First-principles data

Co1 Mg1 O2 (C2/m) by r2SCAN => mass density 5.10 g/cm³, decomposition energy ΔEd (compound minus competing phases) 63 meV atom⁻¹, cohesive energy 5.05 eV/atom
ordered Cd0.5Zn0.5S (Pna2_1) by r2SCAN+rVV10 => total magnetic moment per atom 0.0 μB per atom
Cl4 Mn1 Na1 (R-3) by PBEsol, on the structure from r2SCAN+U => optical dielectric constant ε∞ (PBEsol) 4.27
Ru2 S3 Sb1 (C2/m) by r2SCAN+rVV10 => total magnetic moment per atom 0.0 μB per atom
Ag2 Ra1 Sn1 Te4 (Ama2) by r2SCAN+rVV10 => total magnetic moment per atom 0.0 μB per atom
TiCrSi (P4/nmm) by r2SCAN => total magnetic moment per atom 0.0 μB per atom
Cr1 F3 H6 N2 (C2/m) by r2SCAN+rVV10 => mass density 2.45 g/cm³, decomposition energy ΔEd (compound minus competing phases) 2 meV atom⁻¹, cohesive energy 3.87 eV/atom
Ba1 Bi1 K1 (P-62m) by HSE06 => total magnetic moment per atom 0.0 μB per atom
As1 Ca4 O1 Sb1 (Pnma) by r2SCAN+rVV10 => V/N 25 A^3/atom
Ga1 Lu1 Mn6 Sn5 (P-6m2) by r2SCAN => mass density 7.97 g/cm³, decomposition energy ΔEd (compound minus competing phases) 10 meV atom⁻¹, cohesive energy 3.48 eV/atom, density of states at the Fermi level 0.61 per eV per atom
C2 La1 Th2 (P-3m1) by r2SCAN+rVV10 => ΔEf -0.3 eV/atom
SrMn2F6 (C2/m) by r2SCAN+U => mass density 3.63 g/cm³
Co3 F8 (C2/m), start: HSE06 by G0W0@HSE06 => Eg (G0W0/HSE06) 3.68 eV, G0W0/HSE06 lowest spin-allowed direct bandgap 4.86 eV, CBM spin splitting ΔE_CBM (G₀W₀/HSE06) 3.46 eV, VBM spin splitting (G0W0, HSE06 starting point) 1.18 eV
Cu2 Eu1 Si2 (I4/mmm) by r2SCAN => total magnetic moment per atom 0.0 μB per atom
Al3 Ti2 Zr2 (P6/mmm), no spin by r2SCAN => calculated band gap 0.0 eV
Mn2 O6 Sm1 Tb1 (Pmc2_1) by HSE06 (remark: 4f levels left out) => HSE06 band gap reduction on ferromagnetic spin alignment 0.85 eV, HSE06 energy gap of the FM spin configuration 1.75 eV
Ba2 Hg1 Se2 (P4/nmm) by HSEsol => calculated minimum direct energy gap 1.42 eV, mass density 6.33 g/cm³, decomposition energy ΔEd (compound minus competing phases) 85 meV atom⁻¹
HgF2 (P-6m2) by r2SCAN => calculated band gap 0.0 eV
Cl1 F5 Te1 (P-1) by r2SCAN+D4 => V/N 17 A^3/atom
B3 O6 Tl1 (C2) by r2SCAN+rVV10 => V/N 12 A^3/atom
rutile-type VF2 by r2SCAN+U+rVV10 => mass density 3.98 g/cm³, decomposition energy ΔEd (compound minus competing phases) -142 meV atom⁻¹ [experiment: density 3960 kg/m³, or 3.96 g/cm³ (tetragonal)]
Ir2 Pt2 Si4 Sr1 (P4_2mc) by r2SCAN => mass density 10.89 g/cm³, cohesive energy 5.82 eV/atom, density of states at the Fermi level 0.45 per eV per atom
Ge1 Na1 O4 Rh1 (P-6) by the RPA on the volume (on PBEsol's orbitals) => V_RPA 10.08 A^3/atom
Fe2 O13 V4 (P2_1/c) by r2SCAN+U => V/N 15 A^3/atom [experiment: volume 14.66 Å³/atom (diffraction)]
Cs2 S1 Xe6 (Fm-3m) by r2SCAN => mass density 3.18 g/cm³, decomposition energy ΔEd (compound minus competing phases) 534 meV atom⁻¹, cohesive energy 0.39 eV/atom
LuY2Pt2 (P4/mbm) by r2SCAN => total magnetic moment per atom 0.0 μB per atom
B2 Ce1 Co2 N1 (I4/mmm) by r2SCAN => ΔEf -0.7 eV/atom
Fe4 O11 Sr4 (I4/mmm) by r2SCAN+U => maximum on-site magnetic moment 3.83 Bohr magnetons, magnetisation μ0M 0.00 T, energy of the lowest non-ferromagnetic order relative to the ferromagnetic state -125 meV per magnetic atom [experiment: Fe4 O11 Sr4 (orthorhombic oxygen-vacancy-ordered perovskite, Cmmm): ordered moment 3.55 μB (powder, for Fe, neutron diffraction)]
Li2 O3 Ru1 (C2/c) by r2SCAN => ΔEf -1.7 eV/atom
Mn1 Mo1 O4 (I4_1/a) by PBE+U => ΔEf -2.0 eV/atom [experiment: Mn1 Mo1 O4 (C2/m): formation enthalpy -290.7 kcal/mol (298 K)]
CeAuSn (P63mc) by r2SCAN => total magnetic moment per atom 0.0 μB per atom
V2H2O (C2/m) by r2SCAN => mass density 4.13 g/cm³, cohesive energy 4.37 eV/atom